First-principles data

At the r2SCAN, of the electrons alone, at long wavelengths level, NaNdTi<sub>2</sub>O<sub>6</sub> in Pmc2<sub>1</sub>, No. 26 shows a real part of the refractive index of 2.331 and a birefringence Δn of 0.042.
According to r2SCAN, of the electrons alone, at long wavelengths, VO(AsO4) in P4/n has a real part of the refractive index of 2.111 and a birefringence Δn of 0.293.
At the r2SCAN, of the electrons alone, at long wavelengths level, SmBiV<sub>2</sub>O<sub>8</sub> in I-4m2, No. 119 shows a real part of the refractive index of 2.152 and a birefringence Δn of 0.264.
According to r2SCAN, of the electrons alone, at long wavelengths, Li5OBr3 in Immm has a real part of the refractive index of 1.788 and a birefringence Δn of 0.020.
At the r2SCAN, of the electrons alone, at long wavelengths level, Na<sub>2</sub>SrTa<sub>2</sub>O<sub>7</sub> in I4/mmm, No. 139 shows a real part of the refractive index of 1.993 and a birefringence Δn of 0.119.
According to r2SCAN, of the electrons alone, at long wavelengths, Ca<sub>4</sub>Ti<sub>3</sub>GeO<sub>12</sub> in P2<sub>1</sub>/c, No. 14 has a real part of the refractive index of 2.274 and a birefringence Δn of 0.015.
At the r2SCAN, of the electrons alone, at long wavelengths level, CaInAlS<sub>4</sub> in I-4, No. 82 shows a real part of the refractive index of 2.213 and a birefringence Δn of 0.107.
According to r2SCAN, of the electrons alone, RbAgTa<sub>2</sub>O<sub>6</sub> in R3m, No. 160 has a real part of the refractive index of 2.308 and a birefringence Δn of 0.021.
According to r2SCAN, of the electrons alone, at long wavelengths, defect chalcopyrite HgAl<sub>2</sub>S<sub>4</sub> has a real part of the refractive index of 2.295 and a birefringence Δn of 0.088.
According to r2SCAN, of the electrons alone, at long wavelengths, K<sub>2</sub>NiP<sub>2</sub> in Cmcm, No. 63 has a real part of the refractive index of 2.696 and a birefringence Δn of 0.914.
At the r2SCAN, of the electrons alone, at long wavelengths level, Cs<sub>2</sub>HgO<sub>2</sub> in I4/mmm, No. 139 shows a real part of the refractive index of 1.760 and a birefringence Δn of 0.233.
At the r2SCAN, of the electrons alone, at long wavelengths level, NaSi<sub>2</sub>BO<sub>6</sub> in P4<sub>3</sub>, No. 78 shows a real part of the refractive index of 1.557 and a birefringence Δn of 0.000.
According to r2SCAN, of the electrons alone, at long wavelengths, Cs<sub>2</sub>BaF<sub>4</sub> in Cmmm, No. 65 has a real part of the refractive index of 1.395 and a birefringence Δn of 0.042.
According to r2SCAN, of the electrons alone, at long wavelengths, Na2TiO3 in C2/m has a real part of the refractive index of 1.990 and a birefringence Δn of 0.331.
At the r2SCAN, of the electrons alone, at long wavelengths level, KTl2GaF6 in Fm-3m shows a real part of the refractive index of 1.650 and a birefringence Δn of 0.000.
In experiments on Rb2SiF6 (Fm-3m), the refractive index is 1.3534 (at 589 nm). At the r2SCAN, of the electrons alone, at long wavelengths level, Rb<sub>2</sub>SiF<sub>6</sub> (rubidium silicofluoride) in Fm-3m, No. 225 shows a real part of the refractive index of 1.373 and a birefringence Δn of 0.000.
According to r2SCAN, of the electrons alone, at long wavelengths, TbInTa<sub>2</sub>O<sub>8</sub> in P2, No. 3 has a real part of the refractive index of 2.098 and a birefringence Δn of 0.088.
According to r2SCAN, of the electrons alone, Cu<sub>3</sub>PS<sub>4</sub> (copper(I) tetrathiophosphate) in I-42m, No. 121 has a real part of the refractive index of 3.019 and a birefringence Δn of 0.043.
According to r2SCAN, of the electrons alone, chalcopyrite BeCN<sub>2</sub> has a real part of the refractive index of 2.144 and a birefringence Δn of 0.030.
Experiment gives TlInS2 (C2/c) a refractive index of 2.7 (at 700 nm, in the basal plane, 300 K, reflection and transmission). At the r2SCAN, of the electrons alone, at long wavelengths level, TlInS2-III in P63/mmc shows a real part of the refractive index of 2.964 and a birefringence Δn of 0.357.
At the r2SCAN, of the electrons alone, at long wavelengths level, NdV<sub>2</sub>O<sub>6</sub>(IO<sub>3</sub>) in Pbcm, No. 57 shows a real part of the refractive index of 2.054 and a birefringence Δn of 0.112.
At the r2SCAN, of the electrons alone, at long wavelengths level, cubic BaZrO3 in Pm-3m shows a real part of the refractive index of 2.117 and a birefringence Δn of 0.000.
At the r2SCAN, of the electrons alone level, MoO2F2 in R3 shows a real part of the refractive index of 1.668 and a birefringence Δn of 0.036.
According to r2SCAN, of the electrons alone, at long wavelengths, La<sub>2</sub>TeF<sub>4</sub> in R-3m, No. 166 has a real part of the refractive index of 2.157 and a birefringence Δn of 0.135.
At the PBEsol, of the electrons alone, at long wavelengths level, Na<sub>2</sub>Be(CN<sub>2</sub>)<sub>2</sub> in Pn-3m, No. 224 shows a real part of the refractive index of 1.644 and a birefringence Δn of 0.000.
According to r2SCAN, of the electrons alone, at long wavelengths, NaLi<sub>5</sub>As<sub>2</sub> in P4/mmm, No. 123 has a real part of the refractive index of 2.670 and a birefringence Δn of 0.002.
At the r2SCAN, of the electrons alone, at long wavelengths level, Cd<sub>2</sub>ZnTeO<sub>6</sub> in P2<sub>1</sub>/c, No. 14 shows a real part of the refractive index of 2.114 and a birefringence Δn of 0.012.
According to r2SCAN, of the electrons alone, at long wavelengths, SbBO4 in I41/amd has a real part of the refractive index of 2.038 and a birefringence Δn of 0.023.
According to r2SCAN, of the electrons alone, at long wavelengths, Zr<sub>5</sub>F<sub>16</sub> in P4/nnc, No. 126 has a real part of the refractive index of 2.086 and a birefringence Δn of 0.677.
At the r2SCAN, of the electrons alone, at long wavelengths level, CsSi<sub>4</sub>(SeH)<sub>3</sub>Se<sub>7</sub> in R3, No. 146 shows a real part of the refractive index of 1.989 and a birefringence Δn of 0.033.
At the r2SCAN, of the electrons alone, at long wavelengths level, Ca<sub>3</sub>B<sub>2</sub>N<sub>4</sub> in R-3m, No. 166 shows a real part of the refractive index of 1.992 and a birefringence Δn of 0.053.
At the r2SCAN, of the electrons alone, at long wavelengths level, PrYO3 in Pnma shows a real part of the refractive index of 2.055 and a birefringence Δn of 0.078.